[PET-OMAD-S (machine-learned potential)] LiAsSe2 (space group P4/mmm): V/N = 19.2 A^3/atom; vs expt.: LiAsSe2 (Cc): volume = 21.74 Å³/atom (100 K, diffraction)
[SevenNet-l3i5 (machine-learned potential)] Ba3CdF8 (space group Pm), uniaxially strained by +2.4% along [100]: energy difference ΔE with respect to the unstrained lattice = 1.686 meV atom⁻¹, applied uniaxial stress (σ > 0 for tension) = 1.222 GPa